Computed values

| formula | space group | system | method | remark | result | experiment |
|---|---|---|---|---|---|---|
| monoclinic CuTe2S | Cm, No. 8 | - | HISS | - | electronic density of states near the Fermi level (within about 0.2 eV) 0.210 states/eV per atom; average v_F 7.166 10⁵ m/s | - |
| BaZnOTe | P63mc | - | PET-OMAD-S (machine-learned potential) | - | minimum optical phonon frequency ω_min at the Γ point (imaginary modes negative) 41.41 1/cm; average κ_L at 300 K 3.615 W m⁻¹ K⁻¹; κ_L perpendicular to c at 300 K 4.486 W m⁻¹ K⁻¹; lattice thermal conductivity parallel to c (300 K) 1.874 W m⁻¹ K⁻¹; lattice thermal conductivity (κ_xx + κ_yy + κ_zz)/3 at 300 K with one isotope per element 3.661 W m⁻¹ K⁻¹ | - |
| orthorhombic BaSrAlGe | Amm2, No. 38 | - | DFT-LDA | - | V/N 31.1 Å^3/atom | - |
| monoclinic Mg2RhAlIn2 | C2/m, No. 12 | - | HSE06 hybrid DFT | - | formation enthalpy -0.31 eV atom⁻¹ | - |
| tetragonal Ga4NP2Sb | P-4m2, No. 115 | - | HSE06 hybrid DFT | - | formation enthalpy -0.19 eV atom⁻¹ | - |
| fergusonite LaNbO4 | C2/c | - | HSE06 hybrid DFT | - | computed E_gap 5.15 eV | band gap 4.35 eV (monoclinic fergusonite, powder, UV-vis diffuse reflectance) |
| tetragonal LaCuIn3 | I4mm, No. 107 | - | PET-MAD-S 1.6 (machine-learned potential) | without LO-TO splitting | maximum zone-center phonon frequency (no LO-TO splitting) 230 1/cm | - |
| α-GeSe | - | uniaxial strain ∥ [010]: +1% | sX-LDA | - | computed minimum direct band gap 1.177 eV | unstrained GeSe (Pnma): smallest direct gap 1.15 eV (single crystal, room-temperature absorption) |
| trigonal LaScNi2Sn2 | P-3m1, No. 164 | +0.75% shear deformation between [11-20] and [0001] | r2SCAN meta-GGA | without LO-TO splitting | maximum zone-center phonon frequency (no LO-TO splitting) 230 1/cm | - |
| monoclinic Ca2In4SiGe3 | Cm, No. 8 | - | r2SCAN meta-GGA | - | electronic density of states near the Fermi level (within about 0.4 eV) 0.122 states/eV per atom; maximum zone-centre vibrational frequency of the computational cell 287.1 1/cm; E_mix (ref. CaIn2Ge2 and CaIn2Si2, both P-3m1) 0.317 meV/atom | - |
| orthorhombic Ca2PtO4 | Pbam, No. 55 | - | TASK | - | computed E_gap 1.69 eV | - |
| In3Ga2Al2Sb7 | R3m | - | HSE06 hybrid DFT | - | computed minimum direct band gap 0.403 eV | - |